formula  symmetry  system  measured  method  remark  result
Au2Ag  -  (0001) film, about 14 Å thick ({111} on the underlying cubic axes)  -  PBEsol  -  cell length a 2.864 Å; average nearest-neighbor distance ⟨dNN⟩ 2.862 Å; thickness t measured between outermost atomic centres 11.79 Å
ordered In0.6Ga0.4As  I-4m2, #119  (100) slab, 8.5 Å thin film  -  LAK  -  electron affinity χ 3.91 eV
GaAl5P6  Cm, #8  -  -  PBE  -  cell length a 14.43 Å; b lattice parameter 3.886 Å; unit cell dimension c 9.274 Å
Fe2Co3PtNi2  R3m, #160  -  -  PET-OMat-S (machine-learned potential)  -  C44 65.11 GPa; highest Γ-point phonon frequency of the simulation cell 288.9 cm⁻¹
cotunnite (PbCl2)  -  -  band gap = 4.86 eV (probably a direct gap, at an unstated temperature, from optical spectra, on microcrystals embedded in NaCl)  LDA  -  calculated widest band gap in the vicinity of the Fermi level 3.676 eV; calculated energy gap between occupied and unoccupied states 3.676 eV
Sc3In2AlN6  P2/m, #10  -  -  PBEsol  doubtful  CBM effective mass 0.28 mₑ
kesterite Cu2ZnSnSe4  I-4  -  a = 5.685, c = 11.329 Å  PBE  -  cell length a 5.769 Å; unit cell dimension c 11.53 Å
CuInTe2  C2/m  (010) surface, 8.3 Å film  -  PBE  -  average nearest-neighbor distance ⟨dNN⟩ 2.725 Å; slab thickness between the outermost nuclei 6.372 Å; minimum distance between any two atoms 2.632 Å
In3NPAs  P3m1, #156  -  -  r2SCAN  -  N(E) within ~0.4 eV of EF 0.084 states/eV per atom
TaMoSe4  C2/m, #12  -  -  PBE+D3(BJ)  -  average layer spacing d_avg 6.281 Å
LiPd  -  (11-20) film, ≈10 Å thick, Li → Ag substitution at the outermost Li sites  -  PBEsol  -  work function Φ 4.55 eV
GeHf4SnN8  Pm, #6  -  -  PET-OMat-S+D3(BJ) (machine-learned potential)  -  mean atomic volume 15.1 Å³ per atom
SnSi2CGe2  Cm, #8  -  -  r2SCAN  -  cell length a 16.66 Å; b lattice parameter 3.733 Å; unit cell dimension c 7.606 Å; ρ_calc 4.787 g/cm^3; average nearest-neighbor distance ⟨dNN⟩ 2.222 Å; lattice angle β of the conventional cell 103.0 deg
FeCo  -  (110) film, approximately 8 Å thick  -  PBEsol  -  N(E) within ~0.2 eV of EF 0.679 states/eV per atom; spin polarization ratio near the Fermi energy -56.39 %; largest on-site spin moment 2.842 μ_B
Li2TaNbO6  R3, #146  neutral Nb vacancy (V_Nb), pure-element reservoirs, 40-atom supercell  -  PBEsol  -  defect formation energy 17.84 eV
TiRuO4  -  (010) film, film thickness ca. 13 Å, Miller indices {110} in the underlying tetragonal lattice, Se substitution at the outermost O positions  -  PBEsol  -  average nearest-neighbor distance ⟨dNN⟩ 1.940 Å; thickness t measured between outermost atomic centres 14.11 Å; first-neighbor distance from a substitutional site to the film's host atoms 2.347 Å
Mo3WS8  -  sheet  -  HSE06@PBE  -  ionization potential 6.00 eV
LaYAl2O6  R32, #155  neutral La vacancy (V_La), supercell of 40 atoms  -  r2SCAN  -  net spin magnetization integrated over the cell 3 μ_B; largest on-site spin moment 0.364 μ_B
Sc2PtZn  Fm-3m, #225  (110) slab, 4.6 Å thin film  -  PBE  -  calculated band gap 0.00 eV
β-Ge3N4  -  -  a = 8.038, c = 3.074 Å (β); Ge3N4 (phase not stated): density = 5.2 g/cm³  PBE  -  cell length a 8.127 Å; unit cell dimension c 3.113 Å; ρ_calc 5.108 g/cm^3; average nearest-neighbor distance ⟨dNN⟩ 1.853 Å; minimum distance between any two atoms 1.852 Å
Te5Se  P1, #1  -  -  PBEsol  -  average distance from Se to its 2 nearest neighbors 2.710 Å
α-SnO  P4/nmm  sheet, 3 layers  -  PBE+D3(BJ)  -  energy of cleavage 0.58 J/m^2
BaSrZrSnO6  Pmmm  -  -  LDA  doubtful: the cell and its end members may not have kept one structure  E_mix (ref. Ba2ZrSnO6 and Sr2ZrSnO6, both P4/mmm) 1.599 meV atom⁻¹
Zn3PbSn2P6  P-4m2, #115  Se dopant on a P site (Se_P) (site 2 of 3), site fraction 1/12  -  PBE  -  cell length a 4.115 Å; unit cell dimension c 17.18 Å; average distance from the impurity site to the 4 nearest atoms 2.651 Å; change in average atomic volume 2.449 %
anti-CdCl2-type Cs2O  -  (11-20) slab, 6.2 Å thin film  Cs2O (R-3m): electron affinity = 0.6 eV (n-type)  HSE06@PBE  -  electron affinity χ 1.36 eV
PbF4  I4/mmm  sheet, 3 layers  -  HSE06@PBE  -  calculated lowest direct bandgap 4.479 eV
ZrNiGe2  Pmn2_1, #31  -  -  PET-OMat-S (machine-learned potential)  -  mean atomic volume 16.6 Å³ per atom
C  Fd-3m  (111) surface, 18.6 Å film, hydrogen-capped  bulk C (diamond, Fd-3m): smallest direct gap = 7.3 eV  non-SCC DFTB+LJ (tight binding)  -  calculated lowest direct bandgap 7.805 eV
chalcopyrite CuAlS2  -  Zn dopant on a Cu site (Zn_Cu), site fraction 1/8  -  PBE  -  cell length a 5.372 Å; unit cell dimension c 10.56 Å; average distance from the impurity site to the 4 nearest atoms 2.385 Å; change in average atomic volume 1.522 %
LiAuSn  -  (10-10) film, ≈8 Å thick, Sn → Sb substitution at the outermost Sn sites  -  PBE  -  average nearest-neighbor distance ⟨dNN⟩ 2.767 Å; thickness t measured between outermost atomic centres 6.790 Å; first-neighbor distance from a substitutional site to the film's host atoms 2.734 Å
SbNbTe4  P2/m, #10  Sn dopant on a Nb site (Sn_Nb), site fraction 1/4  -  PBE  doubtful: it includes the strain energy of another functional's geometry  substitution energy E_sub 0.55 eV
3R-WS2  -  sheet, 1 ML  -  vdW-DF  -  CBM effective mass 0.34 mₑ